Computed values

1. tetragonal SnSi₄C₅ (space group I-4m2): PET-OMat-S (machine-learned potential) bulk modulus K 186 GPa
2. tetragonal Rb₂PtH₄ (space group I4/mmm): DFT-PBEsol bulk modulus K 16 GPa
3. cubic Fe (space group Fm-3m): WC bulk modulus K 185 GPa; vs experiment: Fe (Im-3m): bulk modulus 160 GPa (approximate)
4. γ-In₂S₃ (space group P-3m1): DFT (LDA) bulk modulus K 42 GPa; vs experiment: In2S3 (I41/amd): bulk modulus 57 GPa (powder, 300 K, synchrotron X-ray diffraction in a diamond anvil cell)
5. trigonal S (space group P3₂21): SevenNet-0 (machine-learned potential) (remark: doubtful: it relaxed to a cell whose proportions differ from the given one's by over 8%) bulk modulus K 4 GPa; vs experiment: S (orthorhombic, Fddd): bulk modulus 7.7 GPa
6. RbKMg2F6 (space group Fm-3m): SevenNet-l3i5 (machine-learned potential) bulk modulus K 65 GPa
7. orthorhombic Sn₃SiO₈ (space group Immm): DFT-PBEsol bulk modulus K 205 GPa
8. rhombohedral CuInSn₂O₆ (space group R3): MACE-MPA-0 (machine-learned potential) bulk modulus K 112 GPa
9. hexagonal IrNiGe (space group P6₃/mmc): SevenNet-l3i5 (machine-learned potential) bulk modulus K 235 GPa
10. AgCuAu2Sn2 (space group Cmcm): PET-OMat-S (machine-learned potential) bulk modulus K 85 GPa
11. rhombohedral LuAl₃O₆ (space group R3): DFT-PBEsol bulk modulus K 201 GPa
12. orthorhombic PtNiCu₂Al₄ (space group Pmmm): DFT-PBE bulk modulus K 154 GPa
13. orthorhombic Cu₂GaAl₃ (space group Pmmm): PET-OMat-S (machine-learned potential) bulk modulus K 82 GPa
14. Pt3Al (space group Pm-3m): PET-MAD-S 1.6 (machine-learned potential) bulk modulus K 213 GPa
15. trigonal SbTe (space group P-3m1): PBE+D3(BJ) bulk modulus K 44 GPa
16. CrB2 (space group P63/mmc): r2SCAN+rVV10 bulk modulus K 301 GPa; vs experiment: CrB2 (P6/mmm): bulk modulus 230 GPa (powder, high-pressure X-ray diffraction)